When Ga3AlO6 (Cm) (-1.5% biaxial strain in the (001) plane) is calculated with mBJ, the calculated E_g (direct) is 5.009 eV. Experiment gives Al0.5Ga1.5O3 (alloy, monoclinic beta, C2/m) a band gap of 5.15 eV (film, XPS energy loss onset). When ordered W0.6Mo0.4 (Fmmm, no. 69) is calculated with SCAN, the calculated bandgap is 0.0 eV. When α-quartz SiO2 (P3221) (+1.5% uniaxial strain along [1-100]) is calculated with PET-OMAD-S (machine-learned potential), the energy relative to the unstrained structure is 0.637 meV atom⁻¹ and the uniaxial stress σ (positive in tension) is 1.066 GPa. When 4H-zinc sulfide (P63mc symmetry prior to optimization) is calculated with Stillinger-Weber (force field), the average volume per atom is 20 Å^3/atom. As measured, it has a volume of 19.81 Å³/atom (4-layer polytype, diffraction). When Au2Sc3CsTe6 (C2/m, no. 12) (+1.5% [010] uniaxial strain, lateral dimensions fixed) is calculated with SevenNet-0 (machine-learned potential), the energy relative to the unstrained structure is 0.948 meV atom⁻¹ and the uniaxial stress σ (positive in tension) is 0.643 GPa. When Cd3PSb (Pmm2, no. 25) is calculated with PBEsol, the a-axis length is 4.293 Å, the lattice parameter b is 4.547 Å, the c is 6.711 Å, the crystal density is 6.211 g cm⁻³, the mean distance to the closest neighbouring atom is 2.709 Å and the shortest bond length from Cd to its first coordination sphere is 2.644 Å. When CoBa2B6O12 (R-3, no. 148) is calculated with PET-OMat-S (machine-learned potential), the average volume per atom is 12 Å^3/atom. As measured, it has a volume of 11.51 Å³/atom (diffraction). We ran r2SCAN+rVV10 on CuH4CoO4 (P-1, no. 2) (remark: doubtful) and found that its hole effective mass (harmonic mean over directions) is 8.199 m_0. We ran r²SCAN on Mn2CaSb2 (P-3m1, no. 164) and found that its average volume per atom is 26 Å^3/atom. When ordered Mg0.5Zn0.5F2 (Cmmm, no. 65) is calculated with HSE06@PBE, the calculated E_g (direct) is 7.380 eV. When S2MoO9 (P4/mmm, no. 123) is calculated with PBEsol (remark: without LO-TO splitting), the highest Γ-point phonon frequency is 849 cm-1. We ran PBE on NaBSe2 (Pmc2_1, no. 26) (at the lattice parameters of NaBS2) and found that its mean distance to the closest neighbouring atom is 2.138 Å and its average distance from the Se site to its first coordination shell is 1.953 Å. When AlSc2N3 (P-3m1, no. 164) (+2% [11-20] uniaxial strain, lateral dimensions fixed) is calculated with HSE06, the calculated bandgap is 1.3 eV. We ran PBE+D3(BJ) on CdAg2GeSe4 (Fmm2, no. 42) and found that its calculated bandgap is 0.0 eV. When ZrVW (Imma) (-1.5% biaxial strain in the (001) plane) is calculated with PBEsol, the average DOS within approximately ±0.2 eV of the Fermi level is 1.071 states/eV per atom, the energy relative to the unstrained structure is 5.424 meV atom⁻¹ and the avg. in-plane stress (+ = tension) is -3.520 GPa. When rhodium is calculated with PBE, the average DOS within approximately ±0.2 eV of the Fermi level is 1.389 states/eV per atom, the mean magnitude of the group velocity on the Fermi surface is 5.827 10⁵ m/s, the G_VRH is 155.5 GPa, the polycrystalline Young's modulus (Hill) is 388.7 GPa, the single-crystal elastic constant C11 is 415.9 GPa and the single-crystal elastic constant C12 is 180.8 GPa. Measurements on it find a shear modulus of 149 GPa, a Young's modulus of 379 GPa (293 K, low reliability), a C11 of 413 GPa (fcc, 300 K) and a C12 of 194 GPa (single crystal). When Ir5Sn7 (I4mm) (-4.5% biaxial strain in the (001) plane, other dimensions held) is calculated with PBE, the mean distance to the closest neighbouring atom is 2.584 Å, the shortest bond length from Sn to its first coordination sphere is 2.537 Å and the distance from Sn to its farthest first-shell neighbor is 3.278 Å. We ran SCAN on PbGeSi2O8 (P3m1, no. 156) and found that its hole effective mass (harmonic mean over directions) is 2.312 m_0. We ran MS2 on PtCaSr3O6 (R-3c, no. 167) and found that its hole effective mass (harmonic mean over directions) is 1.783 m_0. We ran PBEsol on Ti6GaAlC2 (P4/mmm) and found that its crystal density is 4.800 g cm⁻³, its mean distance to the closest neighbouring atom is 2.236 Å, its a-axis length is 4.133 Å, its c is 8.263 Å and its ⟨d⟩ from the Ti site to its 2 NNs is 2.066 Å. We ran PBEsol on AuCuAl4 (Cccm) (+2.4% uniaxial strain along [100]) and found that its calculated bandgap is 0.0 eV. When Mo2W2S3Se5 (Cm, no. 8) ((100)-plane biaxial strain: +2%, cell clamped out of plane) is calculated with optB88-vdW, the calculated E_g (direct) is 1.158 eV. We ran PET-OMat-S (machine-learned potential) on Cu6Ca2P5 (I4/mmm, no. 139) (-1% (001) biaxial strain) and found that its average volume per atom is 15 Å^3/atom. We ran PBEsol on TaWMo3P5 (P3m1) and found that its a-axis length is 3.218 Å, its c is 16.04 Å, its crystal density is 9.319 g cm⁻³ and its mean distance to the closest neighbouring atom is 2.448 Å. We ran PBEsol on InLiCs2Br6 (P4/mmm, no. 123) and found that its crystal density is 4.384 g cm⁻³, its mean distance to the closest neighbouring atom is 2.855 Å, its a-axis length is 5.455 Å, its c is 11.04 Å and its ⟨d⟩ from the Br site to its 2 NNs is 2.738 Å. We ran revPBE on ZrNb3N4 (Pm-3m, no. 221) (remark: doubtful) and found that its average DOS within approximately ±0.2 eV of the Fermi level is 0.486 states/eV per atom. We ran SevenNet-0 (machine-learned potential) on CoPtAl (F-43m) and found that its isotropic aggregate V_P is 4.000 km s⁻¹, its aggregate shear-wave velocity V_S is 1.134 km s⁻¹ and its Debye temperature Θ_D from the average sound velocity is 149.8 K. When Al2GaN2P (P2_1, no. 4) (+3% axial strain in the [100] direction) is calculated with PET-OMAD-S (machine-learned potential), the average volume per atom is 13 Å^3/atom. We ran PET-MAD-S 1.6 (machine-learned potential) on PbBi (Pm-3m) and found that its ΔE_f is 0.1 eV atom⁻¹. When ordered Ge0.5Si0.5P (P3m1, no. 156) is calculated with rVV10, the average volume per atom is 24 Å^3/atom. When In4Au (I4/mmm, no. 139) is calculated with WC, the average DOS within approximately ±0.2 eV of the Fermi level is 0.418 states/eV per atom. When Y2Ni3PCl (R3m) (+2% uniaxial strain along [0001], other dimensions held) is calculated with LDA, the average DOS within approximately ±0.2 eV of the Fermi level is 0.517 states/eV per atom.